When BaReN2 (space group P4/mmm) is calculated with r²SCAN, the D_calc is 8.65 g/cm³, the E_coh is 5.36 eV/atom and the D(E_F) is 0.37 per eV per atom.

When ULi₃N₃ (space group P3̄1m) is calculated with PBE, the D_calc is 6.05 g/cm³, the ΔE vs. competing phases is 162 meV/atom and the E_coh is 4.70 eV/atom.

We ran the RPA on formation and cohesion (on PBEsol's orbitals) on Sc₂SbAs (space group R3̄m) and found that its ΔE_f^RPA is -1.26 eV/atom and its cohesive energy in the random-phase approximation is 4.45 eV/atom.

When ZrSeS2 (space group P21/m) is calculated with evGW0, the calculated bandgap energy is 1.74 eV.

When Li3Sc2CuGa2 (space group I-42d) is calculated with r²SCAN, the D_calc is 4.29 g/cm³, the ΔE vs. competing phases is 49 meV/atom and the D(E_F) is 0.20 per eV per atom.

We ran r²SCAN+U on NiFe3O6 (space group P1) and found that its D_calc is 5.39 g/cm³.

We ran r²SCAN on Mn₄ZrTh (space group Cmc2₁) and found that its net magnetic moment μ is 0.99 Bohr magnetons per atom.

When B2 TlCa is calculated with r²SCAN, the D_calc is 7.08 g/cm³, the ΔE vs. competing phases is -66 meV/atom, the E_coh is 2.61 eV/atom and the D(E_F) is 0.45 per eV per atom.

We ran r²SCAN+rVV10 on Bi₂AgO₂I₃ (space group P2₁/m) and found that its atomic volume is 27.2 A^3/atom.

When palmierite-type V₂Ba₃O₈ is calculated with r²SCAN, the atomic volume is 15.9 A^3/atom. Experimentally, it has a volume of 15.88 Å³/atom (diffraction).

We ran r²SCAN+rVV10 on AgPbI3 (space group C2/m) and found that its ΔE_f is -0.52 eV/atom.

We ran r²SCAN on AlCaSi (space group P6̄m2) and found that its calculated bandgap energy is 0.00 eV. Experimentally, AlCaSi (phase not stated) has a band gap of 0 eV (a metal, no gap).

When Au₂HgS₂ (space group P2₁2₁2₁) is calculated with HSE06, the calculated smallest valence-to-conduction band separation at the same k-point is 1.62 eV.

We ran r²SCAN+rVV10 on NbFeO₄ (space group Pnc2) and found that its atomic volume is 10.8 A^3/atom. Experiment gives NbFeO4 (P2/c) a volume of 10.82 Å³/atom (diffraction).

When BePbO₃ (space group C2/m) is calculated with r²SCAN, the incompressibility is 141 GPa.

When SnMoV₂H (space group Ama2) is calculated with r²SCAN, the D_calc is 8.22 g/cm³, the E_coh is 4.24 eV/atom and the D(E_F) is 0.50 per eV per atom.

We ran PBEsol, at 300 K with vibrations on Ni₁₆Sc₆Si₇ (space group Fm3̄m) and found that its vibrationally corrected PBEsol equilibrium volume at room temperature is 12.61 A^3/atom.

We ran HSEsol on AuCuRb₂Br₆ (space group I4/mmm) and found that its ΔE_f is -0.98 eV/atom.

We ran r²SCAN on La2Ti3O9 (space group Cmmm) and found that its D_calc is 5.35 g/cm³, its ΔE vs. competing phases is 39 meV/atom and its E_coh is 6.93 eV/atom.

We ran r²SCAN+rVV10 on ClOF₃ (space group P2₁/c) and found that its ΔE_f is -0.59 eV/atom.

When MgAu2Ga (space group P63/mmc) is calculated with r²SCAN, the incompressibility is 107 GPa.

We ran r²SCAN on KMn3O6 (space group Cmcm) and found that its atomic volume is 13.9 A^3/atom.

We ran PBE on Li₂KBP₂ (space group I4/mmm) and found that its atomic volume is 20.7 A^3/atom.

We ran r²SCAN on CaCO₃ (space group Ama2) and found that its ΔE_f is -2.39 eV/atom. In experiments on CaCO3 (calcite, R-3c), the formation enthalpy is -1206.9 kJ/mol (298 K).